First-principles data

compound	space group	system	functional	remark	result	measured
L12 AgPt3	Pm-3m	(111) surface, 9.1 Å film	r2SCAN+rVV10	doubtful: it includes the strain energy of another functional's geometry	surface energy 1.67 J/m²	-
HfTiB2	Pmn21	(100) surface, 7.8 Å film	DFT-PBEsol	-	density of states within about 0.2 eV of the Fermi level 0.575 states/eV per atom	-
La2YLuO6 (11-20) surface	P3m1, trigonal	3.8-Å-thick slab	DFT-PBEsol	-	electron affinity 1.55 eV	-
In2Ga4Se3S3	Cm, monoclinic	two-dimensional structure, thickness 1 layer	DFT (LDA)	doubtful	ionization potential 6.22 eV	-
HfTaC2	R-3m, rhombohedral	Zr_Hf center, site fraction 1/7	DFT (LDA)	-	lattice constant a 3.171 Å; lattice constant c 15.61 Å; mean distance from the doped site to its 6 nearest neighbours 2.287 Å; change in volume per atom 0.227 %	-
In7As6Sb	I-4m2, tetragonal	-	r2SCAN+D3(BJ)	-	calculated gap between filled and empty levels 0.000 eV	-
InBi (indium bismuthide)	-	(100)-oriented film, ~12 Å thick	DFT-PBE	doubtful	density of states within about 0.2 eV of the Fermi level 0.505 states/eV per atom	-
ordered Sc0.75In0.25N (11-20) surface	R-3m, rhombohedral	6.4-Å-thick slab	DFT-PBE	doubtful: it includes the strain energy of another functional's geometry	surface energy 2.24 J/m²	-
ordered Zr0.5Ti0.5Te1.5Se0.5	-	two-dimensional structure	DFT-PBEsol	-	work function 5.00 eV	-
ordered InGa0.5Al0.5O3	R-3, rhombohedral	-	SevenNet-0+D3(BJ) (machine-learned potential)	-	lowest optical phonon at the zone centre (negative if imaginary) 93.18 cm⁻¹	-
BaPbN2C2S2Cl2	Pm, monoclinic	-	DFT (LDA)	doubtful: it includes the strain energy of another functional's geometry	energy of mixing from BaNCSCl and PbNCSCl in the P21/m structure 7.515 meV/atom	-
Pb2SnBr2I4	P3m1, trigonal	S_Br center (next to 3 Pb), site fraction 1/8	PET-OMat-S+D3(BJ) (machine-learned potential)	-	substitution energy 1.94 eV	-
ordered W0.5Mo0.5N (11-20) surface	P63/mmc, hexagonal	4.3-Å-thick slab	DFT-PBE	-	density of states within about 0.2 eV of the Fermi level 0.546 states/eV per atom	-
Cu	Fm-3m	(111) surface, 12.6 Å film	PBE+D3	-	density of states within about 0.2 eV of the Fermi level 0.308 states/eV per atom	-
In2ScN3	Cmc21	neutral N vacancy (site 1 of 3), 24-atom cell, from the pure elements	DFT (r2SCAN)	doubtful: it includes the strain energy of another functional's geometry	formation energy 2.72 eV	-
perovskite rubidium manganese fluoride	Pm-3m, cubic	V_Mn^0 center, cell size N_atoms = 30	DFT-PBE	-	mean outward shift of the defect site's first shell of neighbours 0.312 Å; largest shift of a host atom 0.349 Å	-
GaAl2B3N6	Cm	neutral N vacancy (next to 2 Al and 2 B), 36-atom cell, from the pure elements	PET-OMat-S+D3(BJ) (machine-learned potential)	-	formation energy 3.53 eV	-
Hf3ZrC2N2	Pmm2	neutral Hf vacancy (site 2 of 3), 32-atom cell	DFT-PBEsol	-	density of states within about 0.4 eV of the Fermi level 0.167 states/eV per atom	-
alpha-tantalum	-	Mn_Ta center, 12.5% Mn doping	DFT (r2SCAN)	-	density of states within about 0.4 eV of the Fermi level 1.135 states/eV per atom	-
2H-tungsten ditelluride	P63/mmc, hexagonal	-	DFT-PBE	-	calculated smallest direct gap 1.003 eV	-
β-silicon nitride	-	Li_i^0 center, 42-atom supercell, N-rich conditions	DFT (r2SCAN)	-	formation energy 2.61 eV	-
Ba3Cd2Sb4 (010) surface	C2/m, monoclinic	4.9-Å-thick slab	DFT-PBE	-	electron affinity 2.75 eV	-
CuInSe2 (copper indium diselenide)	Pmn21, orthorhombic	(100) face, 8.3-Å-thick slab	PBE+D3(BJ)	-	electron affinity 4.51 eV	CuInSe2 (chalcopyrite, I-42d): electron affinity = 4.7 eV
luzonite-type InGa3P4	P-43m	-	DFT-PBEsol	-	transverse speed of sound in a polycrystal 3.249 km/s; elastic Debye temperature 387.6 K	-
In2Sb4Se6Te3	-	sheet	DFT-PBEsol	-	ionization potential 5.34 eV	-
Li2SrPbN2	Fmmm, orthorhombic	-	DFT-PBE	-	density of states within about 0.4 eV of the Fermi level 0.156 states/eV per atom; highest zone-centre vibration of the computed cell 666.0 cm⁻¹	-
ordered GeSe0.5Te0.5 (010) surface	Cm, monoclinic	8.1-Å-thick slab	DFT (LDA)	-	ionization potential 5.14 eV	-
In	I4/mmm	-	DFT (LDA)	-	volume 24.1 Å³ per atom	volume = 26.02 Å³/atom (diffraction)
MnVO4	Cmmm	(100) surface, 6.3 Å film	DFT-PBEsol	-	mean distance to the nearest neighbour 1.802 Å; distance between the film's outermost nuclei 5.871 Å; shortest distance between two atoms 1.719 Å	-
YScTa2O8	P2, monoclinic	-	DFT-PBEsol	doubtful	hole mass (harmonic mean over directions) 2.671 m_e	-
ordered InSb0.5As0.5	P-4m2, tetragonal	-	rSCAN	doubtful: it includes the strain energy of another functional's geometry	energy of mixing from InSb and InAs in the F-43m structure 24.84 meV/atom	-
ordered Al0.125In0.375Ga0.5Sb	Cm, monoclinic	-	MACE-MPA-0 (machine-learned potential)	-	shear modulus (Hill average) 22.56 GPa; Young's modulus (Hill average) 58.07 GPa; highest zone-centre vibration of the computed cell 288.8 cm⁻¹; energy of mixing from InGaSb2 and AlGaSb2 in the Cm structure 4.481 meV/atom	-